First-principles data

Compound & Symmetry & System & experiment & Functional & Remark & Result \\
\hline
β-trisilicon tetranitride & No. 176 & at a pressure of 3 GPa & Si3N4 (P63/m) at ambient pressure: volume = 10.40 Å³/atom (295 K, diffraction) & PBEsol & - & V/N 10 A^3/atom \\
AgCo & No. 166 & - & - & PBE & - & mean density of states in a window of roughly ±0.2 eV centred on E$_F$ 0.993 states/eV per atom; average electron speed at the Fermi level 3.520 10⁵ m/s; spin polarization P close to the Fermi level -70.53 %; largest single-site spin moment (m$_{max}$) 1.798 μB \\
germanium-I & - & - & volume = 22.64 Å³/atom (298 K, diffraction) & PBE & - & V/N 24 A^3/atom \\
epsilon-iron monosilicide & No. 198 & +2% isotropic strain within the (111) plane & - & r2SCAN+rVV10 & - & V/N 11 A^3/atom \\
BaPO$_3$ & No. 139 & - & - & PBEsol & - & mass per unit volume 5.517 g/cm3; average nearest-neighbor distance ⟨d$_{NN}$⟩ 1.903 Å; a 5.868 Å; lattice constant c 7.562 Å; average P-site bond length (6 nearest neighbors) 2.013 Å \\
monoclinic WO3 & P21/c & at 4 GPa & WO3 (P21/c) at ambient pressure: smallest direct gap = 3.5 eV (direct optical gap, photoelectrochemical) & PBE & - & computed min. direct gap 1.532 eV \\
YHf$_2$Zr & No. 187 & at a pressure of 0.5 GPa & - & PBEsol & - & V/N 23 A^3/atom \\
ReFeAs & P-62m & - & - & r2SCAN & doubtful: it includes the strain energy of another functional's geometry & E$_{form}$ 0.3 eV per atom \\
cubic barium metatitanate & - & uniaxial strain ε = +3% along [001] & - & PBEsol & - & strain energy E$_s$ 8.119 meV atom⁻¹; uniaxial stress σ (positive in tension) 6.860 GPa \\
ordered TlBr$_{0.5}$I$_{0.5}$ & No. 123 & - & - & PBEsol & - & elastic constant C$_{13}$ 5.16 GPa; elastic constant C$_{33}$ 47.33 GPa; elastic constant C$_{44}$ 2.76 GPa \\
rock-salt SnSe & Fm-3m & +1.6% biaxial strain in the (001) plane & - & PBE & - & strain energy E$_s$ 5.746 meV atom⁻¹; average of the two in-plane principal stresses (tension taken as positive) 1.890 GPa \\
Co2Pd3GeSb & Fd-3m & - & - & PBE & - & V/N 16 A^3/atom \\
ordered Zr$_{0.5}$Ti$_{0.5}$NbN$_2$ & No. 12 & uniaxial strain ε = -1% along [100] & - & PBE & - & a 10.29 Å; length of lattice vector b 3.139 Å; lattice constant c 5.432 Å; mass per unit volume 7.301 g/cm3; average nearest-neighbor distance ⟨d$_{NN}$⟩ 2.168 Å; smallest first-neighbour distance of titanium 2.139 Å \\
ordered NiGe$_{0.25}$Si$_{0.75}$ & No. 26 & - & - & rSCAN & doubtful: it includes the strain energy of another functional's geometry & E$_{form}$ -0.4 eV per atom \\
cinnabar-type mercury(II) selenide & - & - & HgSe (F-43m): band gap = 0.0 eV (zero-gap material) & PBEsol & - & computed min. direct gap 0.691 eV \\
K$_3$Cl$_2$Br & No. 187 & - & - & MS2 & - & E$_{form}$ -2.0 eV per atom \\